Simulation summary

FeGa3Ho8 (space group P63mc)
functional: DFT (PBE)
volume per atom: 24.7 Å^3/atom

Co6Pd (space group C2/m), -2% isotropic strain within the (100) plane
functional: DFT (PBEsol)
longest Pd–neighbour distance in the first coordination sphere: 2.529 Å
strain component in the direction normal to (100): 2.221 %

ordered KTa0.5Nb0.5O3 (space group Pmm2)
functional: DFT (PBE)
volume per atom: 13.2 Å^3/atom

wurtzite BN
functional: DFT (LDA)
θ_D from elastic constants: 1936 K
expt.: Debye temperature 1460 K (w-BN (wurtzite))

GeIrPt5Si5 (space group Pm)
functional: DFT (PBE)
theoretical energy gap: 0.00 eV

F4LiSc (space group R-3m)
functional: vdW-DF2
remark: doubtful
electron effective mass: 7.78 m₀

MoS3SeV (space group P3m1), +1.5% strain applied along the [1-100] axis
functional: vdW-DF2
DOS near E_F (about ±0.2 eV): 0.181 states/eV per atom
spin polarisation near the Fermi level: -51.68 %
maximum spin magnetic moment on a single atom: 0.936 Bohr magnetons

Fe3Ta (space group Fm-3m)
functional: DFT (PBE)
calculated density: 11.30 g/cc
mean nearest-neighbor separation: 2.552 Å
lattice constant a: 5.894 Å
average Fe-site bond length (8 nearest neighbors): 2.552 Å

hexagonal NbSi2
functional: DFT (LDA)
calculated density: 5.803 g/cc
mean nearest-neighbor separation: 2.562 Å
lattice constant a: 4.753 Å
c-axis lattice parameter: 6.542 Å
average Nb-site bond length (10 nearest neighbors): 2.683 Å
expt.: density 5.6 g/cm³ (hexagonal), a = 4.819, c = 6.592 Å (hexagonal)

ordered In0.5Ga0.5As0.5Sb0.5 (space group P3m1), at 1.5 GPa
functional: DFT (PBE)
theoretical energy gap: 0.00 eV

B2Mg3O6 (space group Pnnm), biaxially strained by -4.5% in the (010) plane, cell otherwise fixed
functional: DFT (PBEsol)
harmonic mean of the directional hole effective masses: 2.474 m₀
strain-induced change in total energy: 48.81 meV atom⁻¹
avg. in-plane stress (+ = tension): -20.16 GPa

MgCo4O5 (space group R3m)
functional: DFT (PBE)
total magnetic moment per atom: 1.14 μB per atom

ordered W0.5Mo0.5SSe (space group P-6m2), -3% isotropic strain within the (0001) plane
functional: PBE+D3(BJ)
remark: without LO-TO splitting
maximum zone-center phonon frequency (no LO-TO splitting): 438 cm^-1

FeCo2Ni4Au (space group Pmm2)
functional: DFT (PBE)
total magnetic moment per atom: 1.04 μB per atom

LuO4Ta (space group P-4m2), at 6 GPa
functional: PET-OMat-S (machine-learned potential)
softest optical mode frequency at q = 0 (negative if unstable): -127.8 cm^-1

OZn (space group P63/mmc)
functional: vdW-DF
volume per atom: 15.5 Å^3/atom
expt.: OZn (P63mc): volume 11.90 Å³/atom (293 K, diffraction)